FeNi [Pm-3m] by PBE (remark: doubtful: it includes the strain energy of another functional's geometry) → mixing energy relative to Fe and Ni in the Im$\bar{3}$m structure 32.69 meV per atom
CuMnO$_2$ [P$\bar{1}$] by PBEsol → a-axis length 2.840 Å, lattice parameter b 3.078 Å, lattice constant c 5.867 Å; vs measured: a = 2.88 Å (2 K, neutron powder diffraction, on the paper's own axes)
GeSiW(010) [Pmmn], t$_{film}$ = 16.0 Å by LDA → workfunction 4.7 eV
OsS2 [Pnnm], (100) surface, 4.5 Å film by r²SCAN → E$_{surf}$ 2.3 J/m^2
PtSe$_4$Sn [P$\bar{3}$m1], Cl atom occupying a Se lattice site (next to 3 Pt), sublattice concentration 1/16 by PBE (remark: doubtful: it includes the strain energy of another functional's geometry) → substitution energy 0.4 eV
NTi, Ta atom occupying a Ti lattice site, sublattice concentration 1/16 by LDA → density of states within about 0.4 eV of the Fermi energy 0.407 states/eV per atom
Cd$_4$Te$_5$Zn [Cm], As atom occupying a Te lattice site (site 5 of 5), sublattice concentration 1/15 by PBEsol → substitution energy 1.3 eV
Al$_8$Cu$_2$IrPt [C222], Si atom occupying an Al lattice site (next to 11 Al, 2 Cu and 2 Ir), sublattice concentration 1/24 by PBEsol (remark: doubtful: it includes the strain energy of another functional's geometry) → substitution energy 0.2 eV
B$_4$Y [P4/mbm] by PET-OMat-S (machine-learned potential) → E$_{form}$ -0.6 eV per atom; vs measured: formation enthalpy -261.7 kJ/mol (UB4 type, 298 K, reaction calorimetry with Pt)
zinc-blende CuCl [F-43m] by PBE → average volume per atom 20 Å³ per atom; vs measured: volume 19.90 Å³/atom (diffraction)
BN [Fmm2], freestanding sheet, thickness of 2 layers by LDA → electron affinity (EA) 2.1 eV; vs measured: BN (cubic, F-43m): electron affinity -0.3 eV
CdSe [P4/nmm] by r2SCAN+D4 → compression modulus 29 GPa; vs measured: CdSe (wurtzite, P63mc): bulk modulus 53 GPa
O$_4$SiTi [Cmmm] by PBEsol (remark: without LO-TO splitting) → highest phonon wavenumber at q = 0 (without LO–TO splitting) 849 cm^-1
GeSi2N4 [P21/m], (010) surface, 5.9 Å film by PBE+D3(BJ) → ionisation energy 6.0 eV
WC-type NNb(11$\bar{2}$0), t$_{film}$ = 4.4 Å by rev-vdW-DF2 → workfunction 4.1 eV; vs measured: NNb (phase not stated): work function 3.92 eV
HfO$_2$ [P4$_2$/nmc] by PBE → calculated VBM–CBM gap 4.7 eV; vs measured: HfO2 (monoclinic, P21/c): band gap 5.7 eV
Pt by PBEsol → average volume per atom 15 Å³ per atom; vs measured: volume 15.09 Å³/atom (diffraction)
MoSi2-type AlAu$_2$(001), t$_{film}$ = 8.7 Å by PW91 → calculated VBM–CBM gap 0.0 eV; vs measured: bulk AlAu2 (phase not stated): band gap 0 eV (metallic, no gap)
C$_3$Ge$_2$Si$_4$Sn(11$\bar{2}$0) [P3m1], t$_{film}$ = 3.5 Å by PBEsol → ionisation energy 4.9 eV
NiCuAl2 [P4/mmm], (110) surface, 6.2 Å film by LDA → workfunction 4.8 eV
TaNbN2 [P-6m2], (11-20) surface, 5.8 Å film by vdW-DF-cx → workfunction 3.9 eV
GeO$_4$Sn(100) [Cmmm], t$_{film}$ = 12.9 Å by HSE06@PBE → calculated direct gap E$_g$,dir 2.370 eV
CGeSi$_2$(11$\bar{2}$0) [P3m1], t$_{film}$ = 3.4 Å by LDA → electron affinity (EA) 4.5 eV
Ir, (001) film, about 10 Å thick by PBEsol → density of states within about 0.2 eV of the Fermi energy 1.016 states/eV per atom